CaIn2Te4 (I422, tetragonal) | r²SCAN+rVV10 | volume 34 Å³ per atom
Na2BaSb4O8 (P-4) | DFT (r2SCAN) | volume 23 Å³ per atom
AsPTe2I2 (P3m1, trigonal) | optB86b-vdW | volume 31 Å³ per atom
sodium thioantimonite (P213, cubic) | DFT (r2SCAN) | volume 23 Å³ per atom
BaTiB2O6 (Cm) | DFT (r2SCAN) | volume 13 Å³ per atom [observed: BaTiB2O6 (R-3): volume = 11.92 Å³/atom (diffraction)]
CsAgF6 (R-3, rhombohedral) | r²SCAN+rVV10 | volume 17 Å³ per atom
ThIrSi3 (I4mm, tetragonal) | r²SCAN+rVV10 | volume 18 Å³ per atom
Li2HgO2 (I4/mmm, tetragonal) | DFT (r2SCAN) | volume 14 Å³ per atom
GaGe2Te3 (P3m1, trigonal) | r²SCAN+rVV10 | volume 29 Å³ per atom
Ba2HfO4 (Pnma) | DFT (r2SCAN) | volume 21 Å³ per atom
Mg2ZrS4 (Cmmm, orthorhombic) | DFT (LDA) | volume 19 Å³ per atom
Li3Pd4Pb (Cmmm, orthorhombic) | DFT (r2SCAN) | volume 15 Å³ per atom